Au$_3$Cu$_2$Ge (space group P4/mmm, no. 123), antimony at the germanium position, 1 in 4; r2SCAN; unit cell dimension a: 3.152 Å; unit-cell parameter c: 9.701 Å; avg. dopant–NN distance (14 neighbors): 3.082 Å; volume change per atom: 2.248 %
ZrPd2Au (space group I4/mmm), Cu substituting for Pd, 1 in 16; r2SCAN; unit cell dimension a: 4.046 Å; unit-cell parameter c: 8.138 Å; avg. dopant–NN distance (12 neighbors): 2.847 Å; volume change per atom: -0.369 %
Rb2CaZn2S4 (space group C2/m), In substituting for Zn, 1 in 8; r2SCAN; unit cell dimension a: 15.34 Å; cell parameter along the b axis: 4.094 Å; unit-cell parameter c: 7.780 Å; avg. dopant–NN distance (4 neighbors): 2.632 Å; volume change per atom: 2.350 %
Sr2Pt4Ga3Bi (space group C222), Zn substituting for Ga (4-fold site), 1 in 9; PBEsol; unit cell dimension a: 6.251 Å; cell parameter along the b axis: 6.321 Å; unit-cell parameter c: 10.48 Å; avg. dopant–NN distance (4 neighbors): 2.767 Å; volume change per atom: -0.251 %
tetragonal PbTiO$_3$ (space group P4mm, no. 99), selenium at the lead position, 1 in 6; r2SCAN; unit cell dimension a: 3.919 Å; unit-cell parameter c: 4.246 Å; avg. dopant–NN distance (8 neighbors): 2.519 Å; volume change per atom: 0.047 %
TiTaMo$_4$ (space group Cmmm, no. 65); r2SCAN; unit cell dimension a: 4.469 Å; cell parameter along the b axis: 9.613 Å; unit-cell parameter c: 4.467 Å; ρ$_{calc}$: 10.60 g/cm³; average distance from each atom to its closest neighbor: 2.715 Å; min. internuclear distance: 2.680 Å
Mo2SSe2Te, Sb substituting for Se (site 2 of 2) in a sheet, 1 in 12; r2SCAN; unit cell dimension a: 3.336 Å; cell parameter along the b axis: 5.782 Å; vertical distance between the top and bottom atoms: 3.944 Å; avg. dopant–NN distance (3 neighbors): 2.789 Å; per-atom area change ΔA/A$_0$: 0.025 %
BaAgSi (space group P213), Ca substituting for Ba, 1 in 8; r2SCAN; unit cell dimension a: 6.867 Å; avg. dopant–NN distance (20 neighbors): 3.845 Å; volume change per atom: -1.680 %
SrWO4 (space group C2/c), Zr substituting for Sr, 1 in 4; PBEsol; unit cell dimension a: 7.304 Å; cell parameter along the b axis: 11.18 Å; unit-cell parameter c: 5.149 Å; avg. dopant–NN distance (8 neighbors): 2.211 Å; volume change per atom: -11.15 %
Nb$_6$C$_3$N (space group R3, no. 146); r2SCAN; unit cell dimension a: 5.428 Å; unit-cell parameter c: 15.12 Å
IrPt$_2$AgO$_6$ (space group R3, no. 146); r2SCAN; unit cell dimension a: 5.369 Å; unit-cell parameter c: 14.14 Å; ρ$_{calc}$: 11.10 g/cm³; average distance from each atom to its closest neighbor: 2.036 Å; average distance d$_{avg}$ from Pt to the 6 nearest atoms: 2.091 Å
orthorhombic BaSi$_2$, nickel at the silicon position (site 2 of 3), 1 in 16; r2SCAN; unit cell dimension a: 8.760 Å; cell parameter along the b axis: 6.752 Å; unit-cell parameter c: 11.84 Å; avg. dopant–NN distance (3 neighbors): 2.376 Å; volume change per atom: -1.290 %
PbCo$_2$F$_6$ (space group P$\bar{3}$1m, no. 162); r2SCAN; unit cell dimension a: 5.376 Å; unit-cell parameter c: 5.214 Å
Sr$_2$LaRh$_4$Sb$_3$ (space group P$\bar{4}$m2, no. 115); r2SCAN; unit cell dimension a: 4.601 Å; unit-cell parameter c: 10.99 Å
ordered GaP$_{0.2}$As$_{0.6}$Sb$_{0.2}$ (space group R3m, no. 160); r2SCAN; unit cell dimension a: 4.044 Å; unit-cell parameter c: 49.59 Å; ρ$_{calc}$: 5.152 g/cm³; average distance from each atom to its closest neighbor: 2.443 Å; min. internuclear distance: 2.367 Å
ordered In$_{1.5}$Al$_{1.5}$BN$_4$ (space group Cmm2, no. 35), cadmium at the indium position (site 2 of 2), 1 in 6; r2SCAN; unit cell dimension a: 6.262 Å; cell parameter along the b axis: 6.305 Å; unit-cell parameter c: 8.732 Å; avg. dopant–NN distance (4 neighbors): 2.146 Å; volume change per atom: -0.006 %
Ga3Al5As8 (space group Cm), Pb substituting for Al (site 3 of 4), 1 in 20; r2SCAN; unit cell dimension a: 13.95 Å; cell parameter along the b axis: 8.064 Å; unit-cell parameter c: 6.985 Å; avg. dopant–NN distance (4 neighbors): 2.745 Å; volume change per atom: 1.372 %
Mg12CSe11 (space group R3), far pair; r2SCAN; unit cell dimension a: 14.50 Å; unit-cell parameter c: 20.05 Å; shortest C···C pair distance d$_{min}$: 6.641 Å
ScNbPd14 (space group P4/mmm); r2SCAN; unit cell dimension a: 5.557 Å; unit-cell parameter c: 7.888 Å
tetragonal TlS (space group I4/mcm, no. 140); r2SCAN; unit cell dimension a: 7.874 Å; unit-cell parameter c: 6.898 Å; ρ$_{calc}$: 7.343 g/cm³; average distance from each atom to its closest neighbor: 2.778 Å; min. internuclear distance: 2.574 Å; vs experiment: a = 7.787, c = 6.807 Å (synthetic), density = 7.61 g/cm³ (tetragonal)
ScRhIn5 (space group P4/mmm); r2SCAN; unit cell dimension a: 4.570 Å; unit-cell parameter c: 7.302 Å
Fe$_3$Ni$_4$Al (space group C2/m, no. 12), copper at the aluminum position, 1 in 4; r2SCAN; unit cell dimension a: 5.126 Å; cell parameter along the b axis: 5.129 Å; unit-cell parameter c: 7.350 Å; avg. dopant–NN distance (12 neighbors): 2.498 Å; volume change per atom: -0.611 %
orthorhombic WP$_2$; r2SCAN; unit cell dimension a: 3.182 Å; cell parameter along the b axis: 11.17 Å; unit-cell parameter c: 4.991 Å; vs experiment: a = 3.164, c = 4.98 Å (orthorhombic Cmc2_1, powder X-ray diffraction, on the paper's own axes)
Ta2TiC3 (space group P-3m1), Cl substituting for C (site 4 of 4), 1 in 24; r2SCAN; unit cell dimension a: 3.147 Å; unit-cell parameter c: 15.49 Å; avg. dopant–NN distance (6 neighbors): 2.527 Å; volume change per atom: 2.367 %